Simulation summary

formula; symmetry; system; theory; remark; calculated band gap [eV]; expt.
B2 cesium bromide; -; -; hybrid DFT (HSE06); -; 5.69; band gap 7.3 eV
cubic perovskite PTO; -; -; hybrid DFT (HSE06); -; 2.63; -
diamond cubic Si; Fd-3m; -; hybrid DFT (HSE06); -; 1.20; band gap 1.1 eV (crystalline)
orthorhombic Hf₂Ti₃SiCN₃; Imm2, orthorhombic; at 3 GPa; DFT-PBE; -; 0.00; -
SrPbTi2O6; I4mm; -; GW (G₀W₀@PBE); -; 3.52; Pb0.5Sr0.5TiO3 (alloy): optical gap 3.55 eV (film)
monoclinic In₃Al₅Sb₈; Cm, monoclinic; +3% biaxial strain in the (010) plane; B3LYP+D3(BJ); -; 1.15; -
tetragonal Ga₅PSb₄; P4/mmm, tetragonal; -; PBE+D3; -; 0.00; -
tetragonal zirconium titanate; I4̄m2, tetragonal; -; hybrid DFT (HSE06); -; 3.61; ZrTiO4 (alloy, Pbcn): band gap 3.65 eV (diffuse reflectance at room temperature)
tetragonal MgCdSe₂; I4̄2d, tetragonal; -; DFT-PBEsol; doubtful; 1.49; -
Ba2CaWS6; I4/m; +1% biaxial strain in the (100) plane; HSE06@PBE; -; 1.17; -
trigonal MnVAs₂; P3̄m1, trigonal; on the lattice of MnVSb2; DFT (LDA); -; 0.00; -
WZ indium phosphide; -; -; PW91; -; 0.68; InP (P63mc): band gap 1.42 eV (nanostructure, 300 K, photoluminescence)